Computed values

TiTaCu2 in P-6m2 was studied in PBE, where its density of states within about 0.2 eV of the Fermi energy equals 1.036 states/eV per atom.
Al2PAs in P-4m2 (under biaxial strain of +2% in the (001) plane) was studied in PBEsol, where its hole eff. mass (directional harmonic avg.) equals 0.270 m_e, its shear modulus (VRH average) equals 42.24 GPa, its E_Hill equals 106.3 GPa, its elastic stiffness coefficient c11 equals 135.8 GPa and its elastic stiffness coefficient c12 equals 30.66 GPa.
hcp zinc in P63/mmc was studied in PBE (remark: without LO-TO splitting), where its ω_max(Γ) equals 140 cm⁻¹. As measured, it has a highest zone-centre phonon of 4.57 THz (hcp, 80 K, Γ3+ mode).
Within PET-OMat-S (machine-learned potential), W2VN3 in P-6m2 is found to have an elastic stiffness coefficient c44 of 131.4 GPa, a polycrystalline Poisson's ratio ν (Hill average) of 0.281, a longitudinal sound speed in the polycrystalline material of 6.625 km s⁻¹, an isotropic aggregate VS of 3.657 km s⁻¹ and a Debye temperature derived from elastic moduli of 566.1 K.
D022 titanium trialuminide (P = 6 GPa) was studied in r²SCAN, where its volume per atom equals 14.9 A^3/atom.
Within PBEsol, CsKF2 in P4/mmm is found to have a mass density of 3.750 g/cm^3, an average nearest-neighbor distance of 2.847 Å, an average distance between Cs and its 6 nearest neighbours of 2.854 Å and an average distance between K and its 6 nearest neighbours of 2.854 Å.
wurtzite AlN in P63mc (+1% biaxial strain in the (0001) plane) was studied in PBE+D3(BJ), where its volume per atom equals 10.6 A^3/atom. When unstrained AlN (P63mc) is measured, the volume is 10.43 Å³/atom (diffraction).
zinc oxide (under biaxial strain of -1.6% in the (0001) plane) was studied in PBEsol, where its lowest optical phonon frequency at Γ (imaginary shown as negative) equals 83.02 cm⁻¹, its κl,avg (300 K) equals 46.15 W/(m·K), its basal-plane (⊥ c) lattice thermal conductivity at T = 300 K equals 42.43 W/(m·K), its lattice thermal conductivity parallel to c (300 K) equals 53.58 W/(m·K) and its Tr(κL)/3 at 300 K with zero isotopic mass variance equals 51.58 W/(m·K). When unstrained ZnO (P63mc) is measured, the thermal conductivity is 54 W/(m K) (single crystal, along c, 300 K). When unstrained ZnO (wurtzite, P63mc) is measured, the thermal conductivity is 60 W/(m K) (300 K) and the thermal conductivity is 60 W/(m K) (in the basal plane).
Within PBEsol, NbSiAs in P4/nmm (under biaxial strain of +2% in the (001) plane) is found to have an ab-plane electron-phonon resistivity at 300 K of 45.24 micro-ohm cm, an e-ph resistivity at 300 K (I ∥ c) of 44.56 micro-ohm cm, a λ of 0.195 and a mean free path le of conduction electrons at 300 K of 10.22 nm. Experiment gives unstrained NbSiAs (P4/nmm) a resistivity of 410 μΩ cm (300 K).
Within PET-OMat-S (machine-learned potential), marcasite-type iron diselenide (+1% strain applied along the [001] axis) is found to have a volume per atom of 16.7 A^3/atom. Experiment gives unstrained FeSe2 (Pnnm) a volume of 16.52 Å³/atom (198 K, diffraction).
Ag in Fm-3m was studied in PBE+D3(BJ), where its volume per atom equals 16.9 A^3/atom. Experiment gives it a volume of 17.06 Å³/atom (diffraction).
beta-tin (P = 3 GPa) was studied in PBEsol, where its volume per atom equals 25.6 A^3/atom. As measured, Sn (I41/amd) at ambient pressure has a volume of 27.06 Å³/atom (298 K, diffraction).
aluminum was studied in PBEsol, where its λ equals 0.407 and its mean free path le of conduction electrons at 300 K equals 23.07 nm. When it is measured, the electron–phonon coupling constant is 0.38 (by McMillan's formula, inverted McMillan formula from Tc and the Debye temperature).
Within GW (G0W0@PBEsol), c-boron arsenide (P = 2.5 GPa) is found to have a computed E_gap of 1.74 eV. As measured, BAs (zincblende, F-43m) at ambient pressure has a band gap of 1.83 eV (single crystal, UV-Vis transmission).
Within PBEsol, B1 lithium bromide is found to have a polycrystalline Poisson's ratio ν (Hill average) of 0.230, a longitudinal sound speed in the polycrystalline material of 3.864 km s⁻¹, an isotropic aggregate VS of 2.288 km s⁻¹ and a Debye temperature derived from elastic moduli of 279.0 K. As measured, it has a Poisson's ratio of 0.267 (single crystal, 300 K), a longitudinal speed of sound of 3.622 km/s (NaCl structure, polycrystal, derived from elastic constants and density, VRH average), a transverse speed of sound of 2.072 km/s (NaCl structure, polycrystal, derived from elastic constants and density, VRH average) and a Debye temperature of 245 K.
Within r²SCAN, Cu2Al3 in P-3m1 (-2% biaxial strain in the (0001) plane) is found to have a volume per atom of 14.1 A^3/atom.